First-principles data

In experiments on BaZrO3 (cubic perovskite, Pm-3m) at ambient pressure, the band gap is 4.74 eV (UV-visible transmittance). cubic BaZrO3 [Pm-3m] (at 5 GPa) was studied in GW (G0W0@PBE), where its computed band gap equals 4.72 eV.